{"formula": "MnSe", "sg": "P63/mmc, No. 194", "xc": "PBEsol", "remark": "not the ground state", "magnetization M [Bohr magnetons per atom]": 1.98}
{"formula": "TaMoIrCo5", "sg": "Amm2, No. 38", "case": "+1% (001) biaxial strain", "xc": "r²SCAN", "remark": "doubtful", "magnetization M [Bohr magnetons per atom]": 0.42}
{"formula": "CdMnSe2", "sg": "Pm, No. 6", "case": "under biaxial strain of +3% in the (100) plane, other dimensions fixed", "xc": "PBE0", "magnetization M [Bohr magnetons per atom]": 0.00}
{"formula": "Sr2MnReO6", "sg": "Fm-3m, No. 225", "observed": "Sr2MnReO6 (double perovskite, P21/c): saturation moment per atom 0.28 μB (4.2 K, at 5 T)", "xc": "PBEsol", "remark": "doubtful", "magnetization M [Bohr magnetons per atom]": 0.15}
{"formula": "CoMn", "sg": "Pm-3m, No. 221", "xc": "PBEsol", "magnetization M [Bohr magnetons per atom]": 2.00}
{"formula": "Pb2FeBiO6", "sg": "Fm-3m, No. 225", "case": "P = 5 GPa", "xc": "PW91", "remark": "not the ground state", "magnetization M [Bohr magnetons per atom]": 0.29}
{"formula": "CaCu3Os4O12", "sg": "Im-3", "xc": "PBE", "magnetization M [Bohr magnetons per atom]": 0.17}
{"formula": "HfW2VO8", "sg": "P-4m2, No. 115", "case": "constrained to the HfTi2VO8 lattice", "xc": "r²SCAN", "magnetization M [Bohr magnetons per atom]": 0.15}
{"formula": "B2 FeAl", "case": "under biaxial strain of +2% in the (110) plane, other dimensions fixed", "xc": "PBEsol", "magnetization M [Bohr magnetons per atom]": 0.36}
{"formula": "VPtS4", "sg": "P2/m", "xc": "PBE+D3(BJ)", "magnetization M [Bohr magnetons per atom]": 0.18}
{"formula": "CdNi2Br6", "case": "nanosheet", "xc": "PBE+U", "magnetization M [Bohr magnetons per atom]": 0.44}
{"formula": "Pb2RuTaO6", "sg": "Pmm2, No. 25", "xc": "PBEsol", "magnetization M [Bohr magnetons per atom]": 0.10}
{"formula": "YHfFe4", "sg": "F-43m", "case": "spins ferromagnetic", "xc": "LDA", "magnetization M [Bohr magnetons per atom]": 0.89}
{"formula": "CdMnTe2", "sg": "R3m, No. 160", "case": "-2.25% [11-20] uniaxial strain", "xc": "LDA", "remark": "not the ground state", "magnetization M [Bohr magnetons per atom]": 1.25}
{"formula": "rhodochrosite (MnCO3)", "case": "under biaxial strain of -1.5% in the (10-10) plane, other dimensions fixed", "xc": "LDA+U", "magnetization M [Bohr magnetons per atom]": 0.00}
{"formula": "Ni3Fe", "sg": "R-3m, No. 166", "case": "-3.6% [0001] uniaxial strain", "observed": "unstrained Ni3Fe (Pm-3m): saturation moment per atom 1.183 μB (magnetic induction)", "xc": "PBE", "magnetization M [Bohr magnetons per atom]": 1.07}